{"formula": "NbSSe", "case": "two-dimensional (2D) nanosheet, +1.5% uniaxial strain in its plane, at right angles to a shortest lattice vector, other dimensions held", "xc": "r2SCAN meta-GGA", "calculated energy gap [eV]": 0.00}
{"formula": "beta-Ag2HgI4", "xc": "GLLB-SC", "calculated energy gap [eV]": 2.20, "measured": "Ag2HgI4 (I-4): band gap 2.45 eV (nanostructure, diffuse reflectance)"}
{"formula": "SnSSe", "case": "sheet, +2.4% biaxial strain in its plane", "xc": "HSE06@PBE", "calculated energy gap [eV]": 1.80}
{"formula": "In2NiSn", "sg": "Fm-3m", "xc": "MS2", "calculated energy gap [eV]": 0.00}
{"formula": "MnTe", "sg": "Cmc21", "xc": "r2SCAN0", "calculated energy gap [eV]": 3.87, "measured": "MnTe (B8, P63/mmc): optical gap 1.3 eV"}
{"formula": "Mg14SbSn", "sg": "Amm2", "case": "-0.8% biaxial strain in the (001) plane", "xc": "DFT-LDA", "calculated energy gap [eV]": 0.00}
{"formula": "monoclinic HfO2", "sg": "P21/c", "xc": "r2SCAN+SOC", "calculated energy gap [eV]": 4.58, "measured": "band gap 5.7 eV (monoclinic)"}
{"formula": "SeTeV", "case": "two-dimensional (2D) nanosheet", "xc": "DFT (PBEsol)", "calculated energy gap [eV]": 0.00}
{"formula": "LuO8Si2Ta", "sg": "I-4", "case": "+2.4% biaxial strain in the (001) plane", "xc": "HSE06@PBE", "calculated energy gap [eV]": 5.18}
{"formula": "BrRb", "sg": "Pm-3m", "case": "on the lattice of CsBr", "xc": "DFT (PBE)", "calculated energy gap [eV]": 3.55, "measured": "unstrained BrRb (Fm-3m): optical gap 6.6 eV (lowest absorption peak)"}
{"formula": "Ga4InP5", "sg": "I-4", "case": "on the lattice of InGa4As5", "xc": "PBEsol0", "calculated energy gap [eV]": 2.09}
{"formula": "AgAsF4", "sg": "Cmmm", "xc": "DFT (PBEsol)", "calculated energy gap [eV]": 1.32}
{"formula": "MgS5Zn4", "sg": "R3m", "case": "-3.6% uniaxial strain along [11-20]", "xc": "LAK", "calculated energy gap [eV]": 3.20}
{"formula": "β-NaFeO2-type MgN2Si", "case": "-1.2% uniaxial strain along [010]", "xc": "DFT (PBEsol)", "calculated energy gap [eV]": 4.07, "measured": "unstrained MgN2Si (wurtzite-type superstructure, orthorhombic, Pna21): band gap 5.6 eV (powder, X-ray absorption and emission spectroscopy)"}
{"formula": "SnTe4W", "sg": "P3m1", "xc": "r2SCAN meta-GGA", "calculated energy gap [eV]": 0.00}
{"formula": "In2AlGaO6", "sg": "R3", "case": "+2.4% biaxial strain in the (0001) plane, other dimensions held", "xc": "HSE06@PBE", "calculated energy gap [eV]": 2.94}